Simulation summary

GeCdZn5Se7 (R3m) | PET-OMat-S (machine-learned potential) | mean atomic volume: 26 Å3/atom
ScCu4In (F-43m) | HSE06 (remark: without LO-TO splitting) | top zone-centre optical mode: 293 1/cm
AlB5N6 (P3m1), at 5 GPa | DD-RSH-CAM | calculated VBM–CBM gap: 5.6 eV
CuCo3Ca2 (R-3m) | PBEsol | frequency of the lowest Γ-point optical mode (negative values denote imaginary frequencies): 129.7 1/cm
BiTaTi2 (P4/mmm) | r2SCAN | lattice constant a: 3.505 Å | c-axis lattice parameter: 6.135 Å | crystal density: 10.70 g/cm^3 | avg. NN distance rNN: 2.893 Å
tetragonal perovskite PTO, applied [001]–[100] shear of +0.75% | rMS-RPBEl | strain energy Es: 0.080 meV atom⁻¹ | shear component of the stress tensor: 0.267 GPa
MoNbTaP3 (R3) | PET-OMAD-S (machine-learned potential) | bulk modulus: 195 GPa
Ag2ZnLu3Li3 (P-6) | WC | near-Fermi-level density of states (DOS, window half-width ≈ 0.4 eV): 0.819 states/eV per atom
Ru2CaSrSiGe (P4mm) | PET-OMAD-S (machine-learned potential) | largest normal-mode wavenumber at the simulation cell's Brillouin-zone center: 370.5 1/cm | energy relative to the composition-weighted average of SrCaRu2Ge2 and SrCaRu2Si2 in their P4mm forms: -6.246 meV atom⁻¹
indium(III) sulfide (Imm2), uniaxial strain ε = +2% along [100] | r2SCAN | lattice constant a: 4.046 Å | unit-cell edge length b: 12.11 Å | c-axis lattice parameter: 5.497 Å | crystal density: 4.016 g/cm^3 | avg. NN distance rNN: 2.442 Å | shortest bond length from S to its first coordination sphere: 2.396 Å; vs observed: unstrained In2S3 (β, I41/amd): density 4.613 g/cm³ (single crystal)
AuSbO2 (P2_1/m) | AM05 | mean atomic volume: 16 Å3/atom
SnAuPd4 (C2/m), uniaxial strain ε = -0.75% along [001] | r2SCAN | lattice constant a: 8.852 Å | unit-cell edge length b: 3.964 Å | c-axis lattice parameter: 5.769 Å | crystal density: 12.78 g/cm^3 | avg. NN distance rNN: 2.794 Å | shortest bond length from Au to its first coordination sphere: 2.814 Å
Cs2K2BeBi2 (R3m) | PET-OMat-S (machine-learned potential) | bulk modulus: 9 GPa
ThSi2-type yttrium disilicide (I4_1/amd) | HSE06 | calculated VBM–CBM gap: 0.0 eV; vs observed: YSi2 (phase not stated): band gap 0 eV (metallic, no gap)
YFr3F6 (I4/m) | PBEsol | formation enthalpy: -3.3 eV atom⁻¹
RuTi (Cmmm) | optB88-vdW (remark: doubtful: it includes the strain energy of another functional's geometry) | formation enthalpy: -0.4 eV atom⁻¹; vs observed: RuTi (Pm-3m): formation enthalpy -154 kJ/mol, or -0.798 eV per atom (by calorimetry)
Ta3Ni (Pm-3n) | SevenNet-l3i5 (machine-learned potential) | formation enthalpy: 0.0 eV atom⁻¹
CdLa2N2 (I4/mmm) | r²SCAN+D3(BJ) | calculated VBM–CBM gap: 0.0 eV
LaCu2BiO2S2 (P4mm) | PBEsol | calculated Eg (direct): 0.633 eV
SnV2Ti (Ama2) | r2SCAN | near-Fermi-level density of states (DOS, window half-width ≈ 0.2 eV): 1.592 states/eV per atom
HfNa2Cl2Br4 (C2/m), with the lattice vectors of In2HfCl2Br4 | r2SCAN | avg. NN distance rNN: 2.652 Å | ⟨dNN⟩ (Na site, 5-fold coordination): 3.128 Å
SnTiZrS6 (Cm) | r²SCAN+rVV10 | calculated Eg (direct): 0.955 eV
BiAlZn2O6 (R3), biaxially strained by -1% in the (11-20) plane | PBE0 | calculated Eg (direct): 3.338 eV
Ba2CN2BrI (Cm) | r2SCAN | frequency of the lowest Γ-point optical mode (negative values denote imaginary frequencies): 48.49 1/cm | average ε∞: 3.275 | orientationally averaged refractive index in the long-wavelength limit: 1.810